Al4 Mo1 Nb7 [I4/mmm, no. 139] | BEEF-vdW | average volume per atom: 17.1 Å3/atom
Ir1 Ti2 [I4/mcm, no. 140], on the lattice of Zr2Ir | LDA | density of states within about 0.2 eV of the Fermi energy: 1.357 states/eV per atom
Ag1 H6 K2 Rh1 [P-3m1, no. 164] | WC (remark: without LO-TO splitting) | top zone-centre optical mode: 1829 1/cm
C4 Mo1 Ta2 W1 [Amm2, no. 38] | PBEsol | electrical resistivity at 300 K: 40.5 μΩ-cm
Cu1 Zr3 [P4/mmm, no. 123] | PBEsol | electrical resistivity at 300 K: 41.0 μΩ-cm
zirconium disulfide [R-3m, no. 166], +1% biaxial strain in the (0001) plane | LDA | lowest zone-center optical phonon frequency (negative if imaginary): 21.93 1/cm
N5 Ta4 V1 [P-6m2, no. 187] | HSE06 | density of states within about 0.2 eV of the Fermi energy: 0.029 states/eV per atom
MnAlIn [Imma] | PBEsol (remark: not the ground state) | magnetization M: 0.48 μB/atom
Pb2SSe [C2/m], -2% biaxial strain in the (001) plane | PBEsol | strain energy per atom: 7.267 meV per atom | avg. in-plane stress (+ = tension): -2.142 GPa
Al5 Nb1 Ni4 [P4/mmm, no. 123] | HSE06 | formation energy from the elements: -0.67 eV atom⁻¹
Pt1 S6 Sn1 Ti1 [R3, no. 146], -1.2% biaxial strain in the (0001) plane | r2SCAN+D3(BJ) | out-of-plane strain normal to (0001): 1.195 %
In1 Ta3 [P4/mmm, no. 123], +2.4% biaxial strain in the (100) plane, other dimensions held | HSE06 (remark: without LO-TO splitting) | top zone-centre optical mode: 174 1/cm
Al1 B1 Ta2 [P6_3/mmc, no. 194] | SCAN | formation energy from the elements: -0.46 eV atom⁻¹
As1 B1 Si2 [I-42d, no. 122] | PBEsol (remark: without LO-TO splitting) | top zone-centre optical mode: 746 1/cm
Al1 Mo3 [Immm, no. 71] | optB88-vdW | calculated bandgap: 0.00 eV; vs measured: Al1 Mo3 (Pm-3n): band gap = 0 eV (a metal, no gap)
Fe1 Hf2 Mn1 Ru4 [I4/mmm, no. 139] | r2SCAN (remark: without LO-TO splitting) | top zone-centre optical mode: 240 1/cm
Ac1 O6 Sc1 Te1 [P312, no. 149], +2% uniaxial strain along [0001] | r2SCANh | calculated minimum direct band gap: 4.655 eV | strain energy per atom: 2.153 meV per atom | uniaxial stress σ (positive in tension): 2.382 GPa
Mg1 S4 Te1 Zn4 [R3m, no. 160] | r2SCAN+rVV10 | CBM effective mass: 0.19 mₑ
Br3 Ca1 [P-1, no. 2], on the lattice of SrBr3 | r2SCAN (remark: without LO-TO splitting) | top zone-centre optical mode: 207 1/cm
Pt3 S4 Se4 [R3, no. 146] | LAK | density of states within about 0.4 eV of the Fermi energy: 0.485 states/eV per atom
Cd1 Na1 S2 Tl1 [C2/m, no. 12] | r2SCAN+SOC | average volume per atom: 26.1 Å3/atom
Cr1 V5 [Cmmm, no. 65] | r2SCAN-L | density of states within about 0.4 eV of the Fermi energy: 1.443 states/eV per atom
As1 Br1 Mg1 Sr1 [P4/nmm, no. 129], on the lattice of BaMgAsBr | r2SCAN | mean distance to the closest neighbouring atom: 2.937 Å | ⟨d⟩ from the Sr site to its 4 NNs: 3.106 Å
Pt3Si2 [P-3m1] | r2SCAN | c-axis resistivity scaling figure of merit (ρ_0λ): 11.96 10⁻¹⁶ Ω m²